{"formula": "alpha-quartz-type AlPO₄", "xc": "r²SCAN", "electronic part of the relative permittivity (εel)": 2.36, "observed": "electronic permittivity = 2.35 (along c, optical value quoted from Weber's handbook)"}
{"formula": "Na3Ga3S4", "sg": "C2/m", "xc": "r²SCAN", "electronic part of the relative permittivity (εel)": 5.65, "min. optical phonon freq. (Γ point) [cm⁻¹]": -59, "highest Γ-point phonon frequency including LO–TO splitting [cm⁻¹]": 392}
{"formula": "langasite-type Ba₃Ga₂Ge₄O₁₄", "xc": "r²SCAN", "electronic part of the relative permittivity (εel)": 3.41, "min. optical phonon freq. (Γ point) [cm⁻¹]": 87, "highest Γ-point phonon frequency including LO–TO splitting [cm⁻¹]": 835, "average polar-mode frequency ⟨ω⟩ [cm⁻¹]": 166}
{"formula": "BeGeF₄", "sg": "P2₁", "xc": "r²SCAN", "electronic part of the relative permittivity (εel)": 2.36, "min. optical phonon freq. (Γ point) [cm⁻¹]": 50, "highest Γ-point phonon frequency including LO–TO splitting [cm⁻¹]": 969}
{"formula": "PbBiO₂Cl", "sg": "P4/mmm", "xc": "r²SCAN", "electronic part of the relative permittivity (εel)": 5.34, "min. optical phonon freq. (Γ point) [cm⁻¹]": 24, "highest Γ-point phonon frequency including LO–TO splitting [cm⁻¹]": 506, "average polar-mode frequency ⟨ω⟩ [cm⁻¹]": 99}
{"formula": "PrTiO2N", "sg": "P212121", "xc": "r²SCAN", "electronic part of the relative permittivity (εel)": 7.27}
{"formula": "ZrBr₂", "sg": "P6₃/mmc", "xc": "r²SCAN", "electronic part of the relative permittivity (εel)": 9.65}
{"formula": "GeSe", "sg": "Cmcm", "xc": "r²SCAN", "electronic part of the relative permittivity (εel)": 26.76}
{"formula": "TlPb₂Te₂Br", "sg": "I4/mmm", "xc": "r²SCAN", "electronic part of the relative permittivity (εel)": 14.34}
{"formula": "β-Mg2P2O7", "sg": "C2/m", "xc": "r²SCAN", "electronic part of the relative permittivity (εel)": 2.64}
{"formula": "KLiSiF₆", "sg": "P312", "xc": "r²SCAN", "electronic part of the relative permittivity (εel)": 1.78, "minimum optical vibrational frequency [cm⁻¹]": 93, "highest Γ-point phonon frequency including LO–TO splitting [cm⁻¹]": 840, "inverse effective dielectric constant (1/ε∞ − 1/ε_0)": 0.341}
{"formula": "K₃BAs₂", "sg": "C2/c", "xc": "r²SCAN", "electronic part of the relative permittivity (εel)": 4.34}